First-principles data

Compound, Space group, Case, Theory, Remark, Result, experiment
Ge2N2O, Cmc21, -1% uniaxial strain along [001], LDA+SOC, -, electron effective mass 0.32 m_e, -
lutetium tantalate, "P-4m2, No. 115", -, DFT (PBE), doubtful, volume 11.4 Å³/atom, LuTaO4 (P2/c): volume = 11.92 Å³/atom (diffraction)
InGaPAs, R3m, +0.5% biaxial strain in the (0001) plane, DFT (PBE), -, volume 25.3 Å³/atom, -
CdP4, P21/c, +1.5% uniaxial strain along [001], DFT (PBE), doubtful: it includes the strain energy of another functional's geometry, E_strained − E_unstrained -1.157 meV/atom, -
rock-salt tin arsenide, "Fm-3m, No. 225", -, DFT (LDA), -, volume 22.8 Å³/atom, -
Co2AgAl, P-6m2, -, MS2, doubtful: it includes the strain energy of another functional's geometry, heat of formation 0.00 eV atom⁻¹, -
C, Fd-3m, at 4 GPa, SCC-DFTB (tight binding), -, calculated electronic band gap 6.99 eV, "C (diamond, Fd-3m) at ambient pressure: band gap = 5.48 eV (CVD)"
MoSSe, -, "sheet, biaxial strain ε∥ = +3%", HSE06@PBE, doubtful, EA 3.86 eV, -
Zn2SSe, "P-4m2, No. 115", -, revPBE+D3(BJ), -, second-order elastic constant C33 95.53 GPa; second-order elastic constant C44 40.78 GPa; polycrystalline Poisson's ratio ν (Hill average) 0.324; vL (polycrystal) 4.796 km s⁻¹; polycrystalline transverse sound velocity 2.447 km s⁻¹; Debye characteristic temperature from elastic data 297.1 K, -
CuPt-ordered InGaAs2, R3m, -1.5% biaxial strain in the (0001) plane, PET-OMAD-S (machine-learned potential), without LO-TO splitting, top zone-centre optical mode 244 cm-1, -
CoFe3B2, "Fmm2, No. 42", under biaxial strain of +1.6% in the (010) plane, DFT (r2SCAN), -, electronic DOS in a window of about ±0.2 eV centered on the Fermi energy 0.577 states/eV per atom; spin polarization near EF -46.81 %; maximum atom-resolved spin moment 2.334 Bohr magnetons, -
Ti3CN2, "P21/m, No. 11", under biaxial strain of -3% in the (001) plane, PET-OMat-S (machine-learned potential), -, volume 9.4 Å³/atom, -
Ge2MoCrSe6, -, sheet, hybrid DFT (HSE06), not the ground state, calculated electronic band gap 1.48 eV, -
AsSb3Se2Te4, "Pm, No. 6", -, HSE06@PBE, -, calculated minimum direct band gap 0.452 eV, -
AuBr, P42/ncm, -, DFT (LDA), -, ε∞ (isotropic average) 6.673; polarization-averaged long-wavelength refractive index 2.583, -
VMoS4, "P-6m2, No. 187", -, vdW-DF-cx, -, magnetization M 0.12 μB/atom, -
alpha-germanium nitride, -, -, DFT (PBE), -, calculated electronic band gap 2.29 eV, -
InSc2YN4, "Cccm, No. 66", -, revPBE, -, electron effective mass 0.29 m_e, -
tetragonal hafnium oxide, -, -, GW (G0W0 from LDA), -, calculated electronic band gap 6.50 eV, "HfO2 (monoclinic, P21/c): band gap = 5.8 eV"
Sn5S4Se, "C2/m, No. 12", -, SevenNet-l3i5 (machine-learned potential), -, lowest zone-center optical phonon frequency (negative if imaginary) -69.33 cm-1, -
IrW2NbO8, "Cmmm, No. 65", shear strain of +2.25% between the [100] and [010] directions, DFT (PBE), doubtful, electronic DOS in a window of about ±0.4 eV centered on the Fermi energy 0.487 states/eV per atom, -
VO2, Imma, spins alternating (010) planes, DFT (PBEsol), -, calculated electronic band gap 0.00 eV, "VO2 (monoclinic, P21/c): optical gap = 0.62 eV (semiconducting phase, just below the 340 K transition, optical measurements)"
boron nitride, "F-43m, No. 216", under biaxial strain of +2% in the (001) plane, DFT (LDA), -, ε∞ (isotropic average) 4.580; polarization-averaged long-wavelength refractive index 2.140; refractive index difference ne − no -0.030, "unstrained BN (cubic, F-43m): refractive index = 2.12; unstrained BN (hexagonal layered (hBN), P63/mmc): size of the birefringence = 0.9 (single crystal, at 250 nm, optically negative, imaging spectroscopic ellipsometry); unstrained BN (zincblende, F-43m): electronic permittivity = 4.5"
zinc-blende SiSn, -, "+2% uniaxial deformation along [111], cell otherwise fixed", PBE0, "doubtful: the step to a band edge, which was taken from another method's bands, may not hold here", calculated electronic band gap 1.51 eV, -